Calculations on Ti substituting for Nb in NbWSe3Te in P3m1 (1 in 4) with PBE+D3(BJ) yield a lattice constant a of 3.382 Å, a lattice constant c of 13.04 Å, a mean distance from the doped site to its 6 nearest neighbours of 2.661 Å and a change in volume per atom of -0.227 %.
With DFT (PBEsol), we obtain for a (11-20)-oriented film of scandium diboride (ScB2) (about 11 Å thick) a lattice constant a of 3.480 Å, a lattice constant b of 5.413 Å, a mean distance to the nearest neighbour of 1.978 Å and a height between the outermost atoms of 9.543 Å.
Calculations on Ta substituting for Nb (site 1 of 2) in Nb2WMoS8 in Pmm2 (1 in 8) with r2SCAN+D3(BJ) yield a lattice constant a of 3.259 Å, a lattice constant b of 12.18 Å, a lattice constant c of 5.649 Å, a mean distance from the doped site to its 6 nearest neighbours of 2.443 Å and a change in volume per atom of 0.008 %.
With DFT (PBEsol), we obtain for FeTi2S4 in C2/m a lattice constant a of 12.23 Å, a lattice constant b of 3.319 Å, a lattice constant c of 5.671 Å, a density of 4.528 g/cm³, a mean distance to the nearest neighbour of 2.294 Å and a β of the conventional cell of 117.0 °. In experiments on it, a = 5.949, b = 3.418, c = 11.509 Å (monoclinic Cr3S4 type, I2/m setting, powder XRD, on the paper's own axes) and the density is 3.95 g/cm³ (heideite).
Calculations on HgZnO2 in R3m with DFT (PBEsol) yield a lattice constant a of 3.331 Å and a lattice constant c of 17.80 Å.
With DFT (PBE), we obtain for a (11-20)-oriented film of lithium gallium telluride (LiGaTe2) (about 11 Å thick (on the ordered crystal's own axes)) a lattice constant a of 7.639 Å, a lattice constant b of 7.705 Å, a mean distance to the nearest neighbour of 2.599 Å and a height between the outermost atoms of 9.998 Å.
With r2SCAN meta-GGA, we obtain for a Nd dopant on a La site in lanthanum hexaboride (LaB6) in Pm-3m (1 in 4) a lattice constant a of 4.147 Å, a mean distance from the doped site to its 24 nearest neighbours of 3.048 Å and a change in volume per atom of -0.419 %.
Calculations on ScGe2SbSe5 in P3m1 with rev-vdW-DF2 yield a lattice constant a of 3.961 Å and a lattice constant c of 15.98 Å.